{"formula": "lithium tantalum oxide Li5TaO5", "sg": "C2/m", "xc": "DFT-PBEsol", "V/N [Å3/atom]": 9.6}
{"formula": "potassium sodium tin fluoride KNaSnF6", "sg": "P312", "xc": "DFT-r2SCAN", "V/N [Å3/atom]": 17.3, "measured": "KNaSnF6 (Pna21): volume = 15.98 Å³/atom (diffraction)"}
{"formula": "beryllium zinc selenide Be3ZnSe4", "sg": "P-43m", "case": "(110) in-plane biaxial strain of +0.5%", "xc": "PET-MAD-S 1.6 (machine-learned potential)", "V/N [Å3/atom]": 18.6}
{"formula": "TiCuZnSn intermetallic", "sg": "Pmmm", "xc": "DFT-PBEsol", "V/N [Å3/atom]": 15.6}
{"formula": "RuB2", "sg": "Pmmn", "case": "+1% biaxial strain in the (100) plane", "xc": "vdW-DF3-opt1", "V/N [Å3/atom]": 9.1, "measured": "unstrained RuB2 (Pmmn): volume = 8.97 Å³/atom (diffraction)"}
{"formula": "NaTl3Br4", "sg": "Cmmm", "case": "+2% uniaxial strain along [010]", "xc": "DFT-r2SCAN", "V/N [Å3/atom]": 35.3}
{"formula": "CaCu2AgZn2 intermetallic", "sg": "P-3m1", "xc": "DFT-PBEsol", "V/N [Å3/atom]": 16.8}
{"formula": "HgZn3S2Te2", "sg": "P3m1", "xc": "WC", "V/N [Å3/atom]": 24.7}